evGW0@PBEsol predicts that a nanosheet of 4H-cadmium(II) bromide (2L) has a computed energy band gap of 5.36 eV. In the lab, bulk CdBr2 (R-3m) shows a band gap of 4.5 eV.

DFT (PBEsol) predicts that NaAlAsO₄F (C2/c) has a computed energy band gap of 3.59 eV.

HSE06 hybrid DFT gives NbV₃O₈ (Pm) (remark: doubtful) a computed energy band gap of 0.46 eV.

DFT (PBEsol) predicts that a Ti₂Ag₅(110) slab (I4/mmm) (d_slab = 6.1 Å) has a computed energy band gap of 0.00 eV.

DFT (PBEsol) gives CsYCdBr₆ (P312) a computed energy band gap of 3.34 eV.

HSE06 hybrid DFT gives a Mn₃Ni(100) slab (I4/mmm) (d_slab = 3.5 Å) a computed energy band gap of 0.00 eV.

HSE06 hybrid DFT gives indium sesquioxide (In₂O₃) (P6₃/mmc) a computed energy band gap of 2.21 eV. Measurements on In2O3 (bixbyite, Ia-3) find a band gap of 2.7 eV (indirect, from optical absorption, approximate).

HSE06 hybrid DFT predicts that a CaVGe₃(10-10) slab (P6₃/mmc) (d_slab = 5.3 Å) has a computed energy band gap of 0.00 eV.

HSE06 hybrid DFT predicts that Hf₂Zn₂Ga (Cmmm) has a computed energy band gap of 0.00 eV.

HSE06 hybrid DFT predicts that a P₄N₆O(010) slab (Pnnm) (d_slab = 3.4 Å) has a computed energy band gap of 2.10 eV.

optB88-vdW gives a nanosheet of palladium selenite (PdSeO₃) (C2/m) (2L) a computed energy band gap of 0.34 eV. Experiment gives PdSeO3 (P21/m) an optical gap of 2.71 eV (nanostructure, 2 layers, UV-vis absorption).

HSE06 hybrid DFT gives a TiNiAl₂(11-20) slab (P3m1) (d_slab = 7.0 Å) a computed energy band gap of 0.00 eV.